First-principles data

When InKNa2F6 (Fm-3m) is calculated with PBE0@PBE, the calculated smallest direct gap is 7.593 eV. When alpha-silicon nitride (P31c) (-0.5% axial strain in the [11-20] direction) is calculated with GGA-PBE, the calculated smallest direct gap is 4.858 eV. In the lab, unstrained Si3N4 (P31c) shows an optical gap of 5.6 eV (powder, diffuse reflectance edge). We ran HSE06@PBE on SiO2 (silica) (C2/c) (+1.6% [001] uniaxial strain, lateral dimensions fixed) and found that its calculated smallest direct gap is 7.450 eV. In the lab, unstrained SiO2 (P42/mnm) shows an optical gap of 8.75 eV (single crystal, 290 K, optical absorption threshold). We ran TPSS on RbI (rubidium iodide) (P63/mmc) (P = 1 GPa, initial structure: wurtzite) and found that its calculated smallest direct gap is 4.274 eV. Measurements on RbI (rock salt, Fm-3m) at ambient pressure find a band gap of 6.3 eV (mostly low-temperature values). We ran GGA-PBE on a sheet of HfTiS6 (-2% biaxial strain in its plane) and found that its calculated smallest direct gap is 0.315 eV. We ran r²SCAN on β-MgCl2 (P-3m1) (+1.5% biaxial strain in the (0001) plane) and found that its calculated smallest direct gap is 6.173 eV. As measured, unstrained MgCl2 (R-3m) has a band gap of 9.2 eV. We ran HSE06@PBE on PdRb2F6 (Fm-3m) (-3% equibiaxial strain in (001)) and found that its calculated smallest direct gap is 4.413 eV. When PbSiS4 (I-4) is calculated with GGA-PBE, the calculated smallest direct gap is 1.038 eV. When a sheet of Al2PBr is calculated with GGA-PBE, the calculated smallest direct gap is 1.603 eV. We ran GGA-PBEsol on YScAlN3 (Imm2) and found that its calculated smallest direct gap is 1.015 eV. When ordered Ge0.75Sn0.25O2 (C2/m) is calculated with r²SCAN, the calculated smallest direct gap is 2.037 eV. When AlB2N3 (Amm2) (under 2 GPa pressure) is calculated with HSE06@PBE, the calculated smallest direct gap is 4.663 eV. We ran BLYP+D3 on rutile germanium dioxide (under 8 GPa pressure) and found that its calculated smallest direct gap is 0.816 eV. In the lab, GeO2 (rutile, P42/mnm) at ambient pressure shows an optical gap of 5.35 eV (direct-allowed transition). When NaLiBi2O6 (R3) is calculated with SCAN, the calculated smallest direct gap is 0.938 eV. When Pt2Sn2S7Se (Cm) is calculated with HSE06@PBE, the calculated smallest direct gap is 1.844 eV. We ran GGA-PBEsol on zinc-blende hafnium carbide (F-43m) (+1.5% axial strain in the [001] direction) and found that its calculated smallest direct gap is 0.198 eV. We ran HSE06@PBE on CdGe2SiS5 (Cm) (on the lattice of PbGe2SiS5) and found that its calculated smallest direct gap is 1.572 eV. When ReO3-type tungsten trioxide (+1.6% equibiaxial strain in (001)) is calculated with HSE06@PBE, the calculated smallest direct gap is 3.109 eV. In experiments on unstrained WO3 (P21/c), the smallest direct gap is 3.5 eV (direct optical gap, photoelectrochemical). We ran rev-vdW-DF2 on PbV2O6 (lead metavanadate) (C2/m) (+0.5% equibiaxial strain in (001)) and found that its calculated smallest direct gap is 2.070 eV. In experiments on unstrained PbV2O6 (Pnma), the band gap is 2.6 eV. We ran GGA-PBE on SrTiO3 (strontium titanate) (Pm-3m) (cell parameters taken from SrZrO3) and found that its calculated smallest direct gap is 1.881 eV. As measured, unstrained SrTiO3 (perovskite, Pm-3m) has a smallest direct gap of 3.75 eV (ellipsometry). We ran GGA-PBEsol on a freestanding sheet of SnSb2Te4 (+3% in-plane biaxial strain) and found that its calculated smallest direct gap is 0.755 eV. When Ge4SSe2Te (Pm) (+2.25% biaxial strain in the (001) plane, other dimensions held) is calculated with r2SCAN+rVV10, the calculated smallest direct gap is 0.992 eV. When ordered In0.5Al0.5N (P-6m2) (under 4 GPa pressure) is calculated with SCAN, the calculated smallest direct gap is 1.927 eV. When In0.5Al0.5N (alloy, wurtzite, P63mc) is measured, the optical gap is 2.56 eV (film, sputtered on sapphire, degenerate n-type 10^20-10^21 cm-3, Burstein-Moss shifted). We ran GGA-PBE on TiSiO4 (titanium orthosilicate) (Cmmm) (+1% equibiaxial strain in (010)) and found that its calculated smallest direct gap is 1.109 eV.